- YRh2As2 in P4/nmm, (100) surface, 6.2 Å film: DFT-r2SCAN D(E) averaged from about 0.2 eV below to about 0.2 eV above E_F 0.728 states/eV per atom
- hexagonal Zr6FeSn2 in P-62m: DFT-r2SCAN ρ 7.243 g/cm³, ⟨d_NN⟩ 2.823 angstrom, a-axis length 8.016 angstrom, length of lattice vector c 3.463 angstrom, Sn–neighbour distance averaged over the 11 closest atoms 3.124 angstrom; vs measured: a = 7.994, c = 3.465 Å (polycrystal, powder X-ray diffraction)
- SrO4Cl2, neutral missing strontium atom (v(Sr)) in a sheet, simulation box of 28 atoms: SCAN total spin magnetic moment of the cell 2 μB, largest local spin magnetic moment μ_spin 0.085 μB
- tetragonal CaNbIr2Al in I-4m2, (100) surface, 8.3 Å thick layer: DFT-r2SCAN surface energy 1.68 J/m2